DFT results

According to LDA, trigonal Cd2Pb2STe3 (P3m1) has a computed minimum direct energy gap of 1.264 eV.
At the PBE0+SOC level, trigonal zinc telluride (P3m1) shows a computed minimum direct energy gap of 2.708 eV. In experiments on ZnTe (F-43m), the band gap is 2.26 eV.
At the WC level, monoclinic Sr5SeS3Te (Cm) shows a computed minimum direct energy gap of 2.348 eV.
At the DD-PBE0+SOC level, tetragonal In3Ga2Al2As7 (I-4m2) shows a computed minimum direct energy gap of 0.678 eV.